DFT results

Calculations on MoSSe (space group P6₃mc) (+2.25% (0001) biaxial strain, out-of-plane dimension fixed) with HSE06@PBE yield a computed bandgap of 1.12 eV. Measurements on MoSSe (P3m1) find an optical gap of 1.68 eV (film, 1 layer, photoluminescence).
Calculations on ordered Hf₀.₅Zr₀.₅O₂ (space group Pc) (-1.6% (001) biaxial strain) with SCAN yield a computed bandgap of 4.55 eV.
With DFT-PBEsol, we obtain for CdZn₄MgO₆ (space group P3m1) (+1.6% (0001) biaxial strain, out-of-plane dimension fixed) a computed bandgap of 0.35 eV.
With WC, we obtain for NiRu (space group Cmmm) a computed bandgap of 0.00 eV.
With DFT-PBE, we obtain for RuWP₂ (space group Pmn2₁) (under +1.5% shear between [100] and [001]) a computed bandgap of 0.00 eV.
With DFT-PBE, we obtain for AlScY₂O₆ (space group P4/mmm) (lattice fixed to that of La₂ScAlO₆) a computed bandgap of 2.28 eV.
With r²SCAN+D3(BJ), we obtain for GaBNSb (space group P6̄m2) (at a pressure of 1 GPa) a computed bandgap of 0.00 eV.
With HSEsol, we obtain for 1T-chromium disulfide a computed bandgap of 0.00 eV.
With DFT-r2SCAN, we obtain for zinc-blende Si₀.₅Ge₀.₅ (+1% (001) biaxial strain) a computed bandgap of 0.60 eV. Experiment gives Si0.5Ge0.5 (alloy, amorphous) an optical gap of 1.43 eV (film, hydrogenated a-Si,Ge:H, about 50 at.% Ge, magnetron sputtered, Tauc plot).
Calculations on a two-dimensional (2D) nanosheet of Sn₂HfSSe₅ (+1% uniaxial strain along the shortest lattice vector, other dimensions fixed) with HSE06@PBE yield a computed bandgap of 1.07 eV.
With DFT-PBE, we obtain for Ni₃Pd₂PtSi₃ (space group Amm2) (+1.6% (010) biaxial strain, out-of-plane dimension fixed) a computed bandgap of 0.00 eV.
Calculations on pyrochlore cadmium pyrotantalate (+2% [110] uniaxial strain) with HSE06@PBE yield a computed bandgap of 3.58 eV. Experiment gives unstrained Cd2Ta2O7 (Fd-3m) a band gap of 3.35 eV.
With DFT-PBEsol, we obtain for AuCr₂ (space group I4/mmm) (remark: doubtful) a computed bandgap of 0.00 eV.
With HSE06@PBE, we obtain for beta-tritin tetranitride (space group P6₃/m) a computed bandgap of 1.32 eV. In the lab, Sn3N4 (Fd-3m) shows a band gap of 1.6 eV (powder, soft X-ray absorption and emission spectroscopy).
With PBE0, we obtain for cubic strontium titanium trioxide (space group Pm3̄m) (+0.8% (110) biaxial strain) a computed bandgap of 4.03 eV. In the lab, unstrained SrTiO3 (cubic perovskite, Pm-3m) shows a band gap of 3.25 eV.
Calculations on ordered HgSe₀.₂₅Te₀.₇₅ (space group I4̄2m) with DFT-PBE yield a computed bandgap of 0.00 eV.
With PBE0, we obtain for ordered AlAs₀.₂₅P₀.₇₅ (space group P4̄3m) (-0.75% (111) biaxial strain) a computed bandgap of 2.62 eV.
With DFT-PBEsol, we obtain for ordered TiSi₀.₆₂₅Ge₀.₃₇₅ (space group Pm) (+3% [010] uniaxial strain) a computed bandgap of 0.00 eV.
With PBEsol+D3, we obtain for MgB2Br8 (space group P-3m1) (at 4 GPa) a computed bandgap of 1.28 eV.
With HSE03, we obtain for ZrSiS (space group P4/nmm) (at 6 GPa) a computed bandgap of 0.00 eV. In experiments on ZrSiS (tetragonal layered, P4/nmm) at ambient pressure, the band gap is 0 eV (metallic, no gap).
With DFT-r2SCAN, we obtain for dicesium tin hexaiodide double perovskite (-2% [001] uniaxial strain) a computed bandgap of 0.41 eV.
With HSE06@PBE, we obtain for GeBiSb₃S₇ (space group P3m1) a computed bandgap of 0.86 eV.
With GLLB-SC, we obtain for ordered GaP₀.₃₇₅As₀.₃₇₅Sb₀.₂₅ (space group Pm) (under +5.4% shear between [001] and [010]) a computed bandgap of 0.40 eV.
With DFT-PBE, we obtain for pyrite-type SnO2 (space group Pa-3) (at 8 GPa) a computed bandgap of 0.92 eV. When SnO2 (P42/mnm) is measured, the band gap is 3.6 eV (n-type).
With GW (G0W0@PBE), we obtain for PtRbCsCl₆ (space group F4̄3m) a computed bandgap of 4.26 eV.
With DFT-PBEsol, we obtain for fct PtCo (FM state) a computed bandgap of 0.00 eV. In the lab, PtCo (phase not stated) shows a band gap of 0 eV (metallic, no gap).
With HSEsol, we obtain for AlBAs₂ (space group P6̄m2) a computed bandgap of 0.00 eV.
Calculations on ordered InSbS₁.₅Te₁.₅ (space group Cm) (lattice fixed to that of Bi₂Sb₂S₃Te₃) with DFT (LDA) yield a computed bandgap of 0.42 eV.
With HSEsol, we obtain for Ag₂K₂GeSe₄ (space group Fddd) a computed bandgap of 1.93 eV. When Ag2K2GeSe4 (orthorhombic) is measured, the band gap is 2.0 eV.
Calculations on ordered Sn₀.₅Ge₁.₅SiN₄ (space group Pm) (-1.5% [100] uniaxial strain) with HSE06@PBE yield a computed bandgap of 3.59 eV.
With DFT-PBE, we obtain for a sheet of WMoTe4 a computed bandgap of 1.04 eV.
With HSE06@PBE, we obtain for InLaMgO₄ (space group I4mm) a computed bandgap of 2.91 eV.